Calculated properties

[r2SCAN] CLa8O26Si5Sr2 [P1, No. 1]: bulk modulus B0 = 123 GPa
[HSE06] NTe3Y3 [P21/c, No. 14]: calculated band gap Eg = 1.82 eV
[HSE06] Al3BiCr4Mg4S16 [P2/m, No. 10]: maximum local magnetic moment = 2.84 Bohr magnetons, magnetization = 0.00 T, energy by which FM order is favored over the best competing order = -5 meV per magnetic atom
[HSE06 with spin-orbit coupling] Bi3Te2S [P-3m1]: calculated band gap Eg = 0.05 eV
[r2SCAN] L12 Ni3Ge [Pm-3m]: minimum site-exchange energy of two unlike atoms = 1.72 eV
[HSE06] Al4BaSe7 [Pc, No. 7]: calculated band gap Eg = 3.34 eV
[r2SCAN] CuNiY [Cmcm, No. 63], (011) surface plane, no spin: surface energy per unit area = 1.25 J/m²
[r2SCAN+U] CaNiO8S2 [C2/m, No. 12]: bulk modulus B0 = 70 GPa
[r2SCAN fit to orders, Monte Carlo] monoclinic GdNbO4, transition: Néel: T_N from exchange constants fitted to spin-configuration energies = 2.0 K [measured: Néel temperature = 1.67 K]
[r2SCAN] ErNiSi2 [Cmcm, No. 63]: E_form = -0.87 eV per atom
[r2SCAN] ordered Ta0.5Nb2.5C2 [C2/m, No. 12]: cell volume per atom = 13.0 Å3/atom
[r2SCAN, against HSE06's band edges] Hf2ON2 [P1], interstitial Si: donor level below the CBM = 0.34 eV
[r2SCAN+rVV10] Cl3SrTl [Cmcm, No. 63]: cell volume per atom = 30.2 Å3/atom
[r2SCAN+rVV10] N3Sc2Zr [P2/m, No. 10]: cell volume per atom = 11.5 Å3/atom
[evGW0] Ga4O7Sr [C2/c, No. 15]: calculated band gap Eg = 5.52 eV
[r2SCAN+rVV10] Bi24IrSe24Te23 [Cm, No. 8]: volumetric mass density = 7.28 g/cm³, energy relative to competing phases = 93 meV per atom, E_coh = 2.90 eV per atom, electronic DOS g(EF) = 0.15 per eV per atom
[r2SCAN] C16Lu7Nb8W [P-1, No. 2]: bulk modulus B0 = 229 GPa
[the study of adsorption in HSE06 (starting from r2SCAN's structures)] Hg2WO4 [C2/c], (010) surface (remark: at this coverage): adsorption energy E_ads of OH calculated with the HSE06 hybrid functional = 2.06 eV
[r2SCAN, against HSE06's band edges] O11Sn4Sr4 [P1, No. 1], hydrogen interstitial: defect formation energy of interstitial hydrogen in the +1 charge state for EF at the top of the valence band = -0.34 eV
[r2SCAN+U] Cr2MnNa2O6 [Cmcm, No. 63], (001) surface plane: surface energy per unit area = 0.74 J/m²
[r2SCAN] Fe8Si [I4/mmm, No. 139]: E_form = -0.04 eV per atom
[r2SCAN+rVV10] InMgSc3 [Cmcm, No. 63]: E_form = -0.29 eV per atom
[r2SCAN] Hf5Ru3 [P4/mmm, No. 123], (001) surface plane: surface energy per unit area = 2.02 J/m²
[r2SCAN+U] Co2O7V2 [P21/c, No. 14]: volumetric mass density = 4.28 g/cm³, energy relative to competing phases = -8 meV per atom
[r2SCAN] CoNi3O6 [R-3, No. 148]: E_form = -1.14 eV per atom
[r2SCAN] Ni2Tc [Immm, No. 71]: cell volume per atom = 11.6 Å3/atom
[the study of a defect in HSE06 (with r2SCAN+rVV10's lattice and size correction)] orthorhombic BiSbSe3, tellurium interstitial: HSE06 donor ionization energy = 0.70 eV, defect acceptor charge transition level (CTL) relative to EV from the HSE06 hybrid functional = 1.37 eV, HSE06-calculated depth ΔE of the deepest defect level from the closer of Ec and Ev = 0.70 eV
[r2SCAN] NaP2S6Tb [P-1, No. 2]: volumetric mass density = 3.18 g/cm³, energy relative to competing phases = -33 meV per atom
[HSE06] grattarolaite (Fe3O7P): calculated band gap Eg = 3.85 eV
[r2SCAN] AuCu2 [Cmcm, No. 63], (131) surface plane: surface energy per unit area = 1.24 J/m²
[r2SCAN] CaSb2Te4 [R-3m, No. 166]: total magnetic moment per atom = 0.00 μB per atom
[HSE06] K4O10U3 [I4/mmm, No. 139]: calculated band gap Eg = 1.91 eV